Computed values

compound & symmetry & system & theory & remark & result & experiment \\
\hline
ordered ZnSe₀.₅Te₀.₅ & I4̄2d & - & HSE06 & - & calculated band gap 2.2 eV & ZnSe0.5Te0.5 (alloy, F-43m): band gap = 2.12 eV \\
NiCo2Al3 & P4/mmm & - & PBEsol & - & minimum optical phonon frequency ω_min at the Γ point (imaginary modes negative) 161.7 cm-1 & - \\
BiSbGeO₅ & Cm & +0.8% strain applied along the [001] axis & PBEsol & - & energy difference ΔE with respect to the unstrained lattice 0.298 meV atom⁻¹; applied uniaxial stress (σ > 0 for tension) 0.831 GPa & - \\
GaAl₃N₃P & Cm & - & PBEsol & - & formation energy per atom -0.8 eV atom⁻¹ & - \\
SnGeSi & P3m1 & (0001) biaxial strain, ε = +2% & PBEsol & - & V/N 26 Å³ per atom & - \\
Mg₃BN₃ (magnesium boron nitride) & P4/mmm & 8 GPa & MS-PBEl & - & V/N 10 Å³ per atom & Mg3BN3 (P63/mmc) at ambient pressure: volume = 12.46 Å³/atom (diffraction) \\
HfNi₂Si₂ & I4/mmm & 10 GPa & HSE06 & - & electronic DOS in a window of about ±0.2 eV centered on the Fermi energy 0.331 states/eV per atom & - \\
Co₄Pt₂Ni₂Al₃Si & Fmm2 & - & PBEsol+SOC & doubtful & net magnetization 0.1 μB per atom & - \\